Simulation summary

| Compound | Space group | experimental value | Theory | Mean atomic volume [Å3/atom] |
|---|---|---|---|---|
| stannite Cu2HgGeTe4 | I-42m | - | r²SCAN | 28.7 |
| TiFeIrGa | F-43m | - | r2SCAN+rVV10 | 13.2 |
| NaNbO3 | Fd-3m | NaNbO3 (Pbcm): volume = 11.89 Å³/atom (diffraction) | r²SCAN | 14.1 |
| TlZrSc₂P₂Se₂ | R3̄m | - | r²SCAN | 22.0 |
| CaTl₄Te₃ | I4/mcm | - | r2SCAN+rVV10 | 31.8 |
| Cu₁₇S₈ | P2 | - | r2SCAN+rVV10 | 14.2 |
| Eu₂La₃K | P3̄m1 | - | r2SCAN+rVV10 | 42.0 |
| HgCdZn(SH)S2Cl | Pm | - | HSE06+D3 | 21.8 |